Within LAK, NiPt in R-3m, no. 166 is found to have a density of states within about 0.2 eV of the Fermi level of 0.390 states/eV per atom, a mean Fermi velocity of 7.294 10⁵ m/s, a spin polarisation near the Fermi level of -16.83 % and a largest spin moment on one atom of 1.094 μB. When Ni0.5Pt0.5 (alloy, Fm-3m) is measured, the ordered moment is 0.28 μB (for Ni, magnetic diffuse neutron scattering).
Within DFT-PBEsol, LaNd3Zr4O14 in R-3m (-3% biaxial strain in the (11-20) plane) is found to have a lattice constant c of 17.90 Å, a density of 6.649 g/cm³, a mean distance to the nearest neighbour of 2.114 Å, a shortest distance from O to its first shell of neighbours of 2.047 Å, a longest distance from O to its first shell of neighbours of 2.310 Å and a strain normal to the (11-20) plane of 2.465 %.
Ag5CuSn2 in Pm, no. 6 (-0.5% uniaxial strain parallel to [001]) was studied in DFT (LDA), where its density of states within about 0.2 eV of the Fermi level equals 0.265 states/eV per atom, its energy relative to the unstrained cell equals 0.117 meV/atom and its uniaxial stress, positive in tension equals -0.336 GPa.
Within SCAN, Zr2TiPtSi4 in Pm, no. 6 (biaxially strained by -1% in the (001) plane) is found to have a density of states within about 0.2 eV of the Fermi level of 0.434 states/eV per atom.
Within MACE-MPA-0 (machine-learned potential), InTiF4 in P-43m, no. 215 (remark: without LO-TO splitting) is found to have a highest zone-center phonon of 534 cm⁻¹.
Within GW (G0W0@PBEsol), Sr2F3Cl in R3m, no. 160 is found to have a theoretical smallest direct gap of 8.986 eV.
ordered Cd0.5Zn0.5O in P-4m2, no. 115 (-1.5% uniaxial strain parallel to [100]) was studied in PET-MAD-S 1.6 (machine-learned potential), where its volume equals 13.8 Å³ per atom.
Within PET-OMat-S (machine-learned potential), SnSiGe2 in P31m (-3% biaxial strain in the (0001) plane) is found to have a volume of 24.7 Å³ per atom.